First-principles data

At the LDA level, Co3PdSi8 (Pmmm) shows a volume of 13.0 Å³ per atom. At the PET-OMat-S (machine-learned potential) level, TaRuRhCo (Pmmm) (-3% uniaxial strain along [010]) shows a volume of 13.8 Å³ per atom. In experiments on GeP2Zn (I-42d), the volume is 20.05 Å³/atom (diffraction). According to PBE, chalcopyrite GeP2Zn has a volume of 20.6 Å³ per atom. According to PBE, Cu4OS (P-43m) (uniaxial strain ε = +2% along [111]) has a volume of 16.3 Å³ per atom. According to PBE, Hg4S2SeTe (P3m1) ((11-20) biaxial strain, ε = -2%) has a volume of 29.8 Å³ per atom. At the PET-OMat-S+D3(BJ) (machine-learned potential) level, Mg5Se4Te (I-4m2) shows a volume of 27.2 Å³ per atom. According to MACE-MPA-0 (machine-learned potential), AlLa2RuSe6 (P4/mmm) has a volume of 23.8 Å³ per atom. At the PBE level, NbNiGe (Pnma) shows a volume of 14.5 Å³ per atom. In the lab, IK (Fm-3m) at ambient pressure shows a volume of 44.09 Å³/atom (diffraction). According to SCAN, rock-salt IK (4 GPa) has a volume of 36.4 Å³ per atom. Experiment gives unstrained BiSe (Fm-3m) a volume of 26.87 Å³/atom (diffraction). According to PBE+D3(BJ), nevskite (BiSe) (P-3m1) (-0.5% biaxial strain in the (0001) plane) has a volume of 29.0 Å³ per atom. Measurements on Ti (Im-3m) find a volume of 17.68 Å³/atom (298 K, diffraction). According to AM05, Ti (Im-3m) has a volume of 16.7 Å³ per atom. At the rigid-ion Morse (force field) level, Si3GeO8 (Pmmm) (+1.5% uniaxial strain along [100]) shows a volume of 8.6 Å³ per atom. In experiments on CTa (Fm-3m), the volume is 11.04 Å³/atom (diffraction). According to revPBE, rock-salt CTa (Fm-3m) has a volume of 11.3 Å³ per atom. According to SCAN, PbSn4Se5 (I4/mmm) has a volume of 27.5 Å³ per atom. When unstrained BaTiO3 (Pm-3m) is measured, the volume is 13.61 Å³/atom (diffraction). According to rigid-ion Morse (force field), cubic BaTiO3 (Pm-3m) (-3% biaxial strain in the (111) plane) has a volume of 12.2 Å³ per atom. According to PBEsol, PbHg5S3Se3 (Cm) has a volume of 28.1 Å³ per atom.